DFT results

PBEsol+D3(BJ) run on MgSn, slab cut parallel to the (100) plane, ~11 Å thick, indexed on the ordered crystal's axes finished: DOS near EF (about ±0.2 eV) = 0.432 states/eV per atom
DFT (LDA) run on orthorhombic CHfZr in Pmn21, #31, Y_Hf center, substitution level 1/8 finished: DOS near EF (about ±0.4 eV) = 0.692 states/eV per atom
DFT (PBEsol) run on tetragonal AuCl3Cs perovskite in I4/mmm, #139, neutral Cl_Au center (4-fold site), 30-atom supercell, elemental reference states finished: defect formation energy = 0.94 eV
DFT (PBE) run on Ni3Fe, (111) film, about 10 Å thick, with Co for the outermost Ni finished: avg. NN distance rNN = 2.472 angstrom, geometric thickness (center to center of the outermost atoms) = 8.145 angstrom, nearest-neighbor distance between a substituted site and the rest of the film = 2.449 angstrom
PBEsol+D3(BJ) run on monoclinic Ga4InSb5 in Cm, #8, neutral V_Ga center (site 1 of 4), 30 atoms/cell (remark: doubtful: the moment doesn't fit the electron count, so bands are partly filled on this k-mesh) finished: net spin magnetization integrated over the cell = 0.722 Bohr magnetons, maximum local spin moment = 0.064 Bohr magnetons
PBE+D3(BJ) run on 2H-S2Sn, nanosheet, 1-layer-thick film finished: formation enthalpy = -0.45 eV per atom
hybrid DFT (HSE06) run on Zn3TeO6 in R3, Fe substituting for Zn (site 1 of 3), 8.33% Fe finished: computed energy separation between the highest filled and lowest empty states = 0.415 eV, net spin magnetization integrated over the cell = 4 Bohr magnetons, maximum local spin moment = 3.457 Bohr magnetons
DFT (LDA) run on 1T-Se2Ti, nanosheet, 4 ML finished: cleaving energy = 0.33 J m⁻²
DFT (PBEsol) run on monoclinic GeLiO5Ta in C2/c, #15 finished: computed widest gap in the density of states around EF = 3.805 eV, computed energy separation between the highest filled and lowest empty states = 3.805 eV
BLYP run on SnGe in Cm finished: DOS near EF (about ±0.4 eV) = 0.159 states/eV per atom
RPBE+D3 run on (11-20) wurtzite AlAs surface in P63mc, #186, film 8.0 angstroms in thickness finished: conduction band minimum below the vacuum level = 3.73 eV; vs experiment: AlAs (F-43m): electron affinity 3.5 eV (approximate value)
PET-OMat-S (machine-learned potential) run on orthorhombic Hf3NSc in Cmcm, #63 finished: formation enthalpy = -0.71 eV per atom
DFT (PBE) run on (0001) trigonal Co2Fe surface in P-3m1, #164, film 18.2 angstroms in thickness (remark: doubtful: it includes the strain energy of another functional's geometry) finished: γ_surf = 2.47 J m⁻²
DFT (PBEsol) run on (010) monoclinic CaP4SrZn4 surface in C2/m, #12, film 4.0 angstroms in thickness finished: γ_surf = 0.77 J m⁻²
revTPSS run on (110) orthorhombic S4SnTi surface in Imma, #74, film 10.0 angstroms in thickness (remark: doubtful: it includes the strain energy of another functional's geometry) finished: γ_surf = 0.30 J m⁻²
DFT (r2SCAN) run on zinc-blende SnC in F-43m, Bi substituting for Sn, 1 in 16 finished: computed widest gap in the density of states around EF = 0.454 eV, computed energy separation between the highest filled and lowest empty states = 0.000 eV
DFT (r2SCAN) run on stannite Cu2HgGeS4 in I-42m, neutral Ge-on-Hg antisite, under +1.5% of biaxial strain in the (001) plane, 32-atom cell, from the pure elements (remark: doubtful: it includes the strain energy of another functional's geometry) finished: defect formation energy = 0.85 eV
DFT (PBE) run on (11-20) rhombohedral CdHgS2 surface in R3m, #160, film 6.3 angstroms in thickness finished: computed direct gap Eg,dir = 1.295 eV
PBE+D3(BJ) run on (110) zinc-blende AlN surface, film 9.2 angstroms in thickness finished: ionization potential = 5.56 eV; vs experiment: AlN (P63mc): ionisation energy 9.5 eV (air-exposed epitaxial film, unchanged after sputter and anneal, synchrotron ARUPS)
vdW-DF-C09 run on monoclinic MoO6W in Pm, #6, nanosheet, 2 ML finished: computed direct gap Eg,dir = 1.522 eV
DFT (PBEsol) run on monoclinic NbO8TaY2 in C2, #5 finished: formation enthalpy = -3.29 eV per atom
DFT (r2SCAN) run on TaSiAs in P4/nmm, (100) surface, 5.2 Å film finished: avg. NN distance rNN = 2.585 angstrom, separation of the film's two opposite outermost atomic planes = 3.490 angstrom, shortest nearest-neighbor distance = 2.475 angstrom
PET-MAD-S 1.6 (machine-learned potential) run on trigonal CHf3N2 in P-3m1, #164, P_C center, substitution level 1/4 finished: substitutional energy = 1.59 eV
RPBE run on monoclinic CN3Nb4 in Cm, #8, neutral V_Nb center (next to 3 C and 3 N), 24-atom supercell, elemental reference states (remark: doubtful: it includes the strain energy of another functional's geometry) finished: defect formation energy = 3.81 eV
DFT (PBEsol) run on In2Ga2PAs3 in Cm, (010) surface, 10.3 Å film finished: computed electronic band gap = 0.77 eV
DFT (LDA) run on (010) orthorhombic Mo2NbTi surface in Imm2, #44, film 8.8 angstroms in thickness finished: DOS near EF (about ±0.2 eV) = 1.076 states/eV per atom
DFT (PBE) run on BaSrTi2O6 in R3m, neutral Ti vacancy (site 2 of 2), 30-atom cell finished: net spin magnetization integrated over the cell = 4 Bohr magnetons, maximum local spin moment = 0.730 Bohr magnetons
WC run on cubic Ag3CuI4 in P-43m, #215 finished: compression modulus = 41 GPa
DFT (PBE) run on YO in Fm-3m, (001) surface, 7.2 Å film finished: work function φ = 2.70 eV
DFT (PBE) run on triclinic AgAl2CuS2Se2 in P1, #1 finished: average volume per atom = 21.8 A^3/atom
DFT (PBE) run on (010) orthorhombic NbO4W surface in Cmmm, #65, film 10.6 angstroms in thickness finished: γ_surf = 1.11 J m⁻²
SevenNet-0 (machine-learned potential) run on BaSi in Cmcm finished: formation enthalpy = -0.46 eV per atom; vs experiment: formation enthalpy -100 kJ/mol (give or take 0.03, by Knudsen effusion)